With optB88-vdW, we obtain for CaP$_{2}$Zn$_{2}$ (P$\bar{3}$m1) a formation energy from the elements of -0.78 eV/atom.
With revPBE+D3, we obtain for A15 AlNb$_{3}$ a speed of sound for longitudinal waves of 5.65 km s⁻¹, a v$_{T}$ of 2.51 km s⁻¹ and a Debye temperature of 321 K. In experiments on it, the longitudinal speed of sound is 5.76 km/s (polycrystal, 300 K) and the Debye temperature is 290 K.
Calculations on cubic AlAs with SCAN yield a lattice constant a of 5.670 angstrom. Experiment gives it a = 5.662 Å (cubic).
Calculations on Cl$_{4}$CuRb$_{2}$ (Cmce) with PBE yield a formation energy from the elements of -1.39 eV/atom.
Calculations on La3Se4 (I-43d) with r2SCAN+rVV10 yield an atomic volume of 26.5 Å3/atom. As measured, it has a volume of 26.45 Å³/atom (diffraction).
Calculations on Eu$_{2}$O$_{6}$S (C2/c) with LDA yield a spin contribution to the Eu magnetic moment of 5.96 μ_B and a spin contribution to the O magnetic moment of 0.20 μ_B.
With vdW-DF2, we obtain for zinc-blende AlP (F$\bar{4}$3m) a bulk modulus B of 75 GPa. Experimentally, AlP (F-43m) has a bulk modulus of 95 GPa.
With MS2, we obtain for cubic Cs$_{2}$F$_{6}$KMn an atomic volume of 18.6 Å3/atom.
Calculations on B1 FRb (using the r²SCAN-relaxed structure) with G0W0 from r2SCAN, plus r2SCAN's shift by spin-orbit coupling yield a calculated lowest direct bandgap of 9.95 eV. In experiments on it, the band gap is 10.3 eV (NaCl structure).
Calculations on Heusler GeLiPd$_{2}$ with B3LYP yield a lattice constant a of 6.129 angstrom. Measurements on it find a = 6.01 Å (Heusler (L2_1A type), X-ray diffraction).
With HSE06 with spin-orbit coupling, we obtain for tetragonal SeTl (geometry from r2SCAN plus rVV10 nonlocal correlation) a calculated lowest direct bandgap of 0.88 eV. Experiment gives it a smallest direct gap of 0.99 eV (in the basal plane, polarised optical measurement).
With r2SCAN+D4, we obtain for ClLiO$_{4}$ (Pnma) a formation energy from the elements of -0.69 eV/atom. In the lab, it shows a formation enthalpy of -381 kJ/mol (298.15 K).
With revPBE, we obtain for AgAsSe$_{2}$ (R$\bar{3}$m) a formation energy from the elements of -0.01 eV/atom. In experiments on AgAsSe2 (phase not stated), the formation enthalpy is -54.4 kJ/mol (298 K, EMF).
With r2SCAN+rVV10, we obtain for CsH$_{2}$O$_{4}$P (P2$_{1}$/m) a lattice constant a of 4.884 angstrom, a b lattice parameter of 6.207 angstrom, a c of 7.721 angstrom and an interaxial angle β of 107.40 °. In experiments on it, a = 7.912, b = 6.383, c = 4.882 Å (295 K, on the paper's own axes).
Calculations on CaWO4 (I41/a) with r2SCAN yield a cohesive energy of 6.43 eV/atom.
Calculations on EuO$_{4}$W (I4$_{1}$/a) with revPBE yield a spin contribution to the Eu magnetic moment of 6.69 μ_B and a spin contribution to the W magnetic moment of 0.05 μ_B.
With r2SCAN+rVV10, we obtain for OSeTh (P4/nmm) a lattice constant a of 4.028 angstrom and a c of 7.031 angstrom. In the lab, it shows a = 4.018, c = 7.02 Å (100 K, diffraction).
With revPBE, we obtain for hcp Tm a lattice constant a of 3.597 angstrom and a c of 5.592 angstrom. As measured, it has a = 3.538, c = 5.558 Å (hcp).
With HSEsol, we obtain for Ca2MgSi2O7 (P-421m) an elastic stiffness c33 of 164 GPa, an elastic stiffness c44 of 26.2 GPa and an elastic stiffness c66 of 64.1 GPa. In experiments on it, the C33 is 151 GPa (295 K, piezoelectric resonance), the C44 is 30 GPa (295 K, piezoelectric resonance) and the C66 is 54 GPa (295 K, piezoelectric resonance).
Calculations on RuB2-type B$_{2}$Os with vdW-DF3-opt2 yield a formation energy from the elements of -0.20 eV/atom.
With r2SCANh, we obtain for tetragonal F$_{2}$Zn a highest vibrational frequency at Γ including longitudinal-transverse optical splitting of 528 cm⁻¹.
With revPBE+D3, we obtain for defect chalcopyrite ZnGa2Se4 (I-4) an atomic volume of 23.2 Å3/atom.
Calculations on H$_{3}$LiO$_{6}$Se$_{2}$ (Pc) with vdW-DF-cx yield a lattice constant a of 5.459 angstrom, a b lattice parameter of 7.865 angstrom, a c of 7.056 angstrom and an interaxial angle β of 122.11 °.
With r2SCAN0, we obtain for trigonal Se (P3221) (remark: of the electrons alone, at long wavelengths) a refractive index n of 2.37 and a birefringence of 0.716. Experimentally, it has a refractive index of 2.78 (trigonal, at 10000 nm, in the basal plane, 300 K, constant from 9 to 23 um) and a size of the birefringence of 1.04 (trigonal).
With B3LYP, we obtain for O$_{6}$RbScSe$_{2}$ (P6$_{3}$mc) a calculated lowest direct bandgap of 6.21 eV. Experimentally, it has an optical gap of 4.9 eV (298 K, UV-vis diffuse reflectance).
With revPBE, we obtain for spinel MnCr2S4 (Fd-3m) a formation energy from the elements of -0.70 eV/atom.
Calculations on O$_{4}$PTb (I4$_{1}$/amd) with BEEF-vdW, under hydrostatic pressure yield a bulk modulus B of 125 GPa.
With r2SCAN+D4, we obtain for AgBiBr$_{6}$Cs$_{2}$ double perovskite a G$_{iso}$ of 10.2 GPa, an isotropic modulus of elasticity E of 27.0 GPa, an isotropic Poisson ratio ν of 0.326, an elastic stiffness c11 of 44.6 GPa, an elastic stiffness c12 of 16.6 GPa and an elastic stiffness c13 of 16.6 GPa. Experimentally, it has a Young's modulus of 22.6 GPa, a C11 of 44.52 GPa (single crystal, inelastic X-ray scattering) and a C12 of 19.4 GPa (single crystal, 293 K, Brillouin light scattering).
With r2SCANh, we obtain for Ca5(PO4)3F (P63/m) a lattice constant a of 9.351 angstrom and a c of 6.857 angstrom. When it is measured, a = 9.368, c = 6.884 Å (fluorapatite, 298 K, X-ray diffraction).
Calculations on chalcopyrite CuInTe$_{2}$ (geometry from r2SCAN plus rVV10 nonlocal correlation) with r2SCAN with spin-orbit coupling (remark: by independent particles and with the shift to HSE06's gap) yield a high-frequency dielectric constant of 10.5. Measurements on it find an electronic permittivity of 9.3.
With OFR2, we obtain for 1T-ZrS2 (P-3m1) an atomic volume of 23.1 Å3/atom.
With G0W0 from HSE06, we obtain for Cs2HgSe2 (Pbam) (on the r2SCAN+rVV10 structure) a calculated E$_{gap}$ of 3.92 eV. Experiment gives it an optical gap of 2.9 eV (powder, diffuse reflectance onset).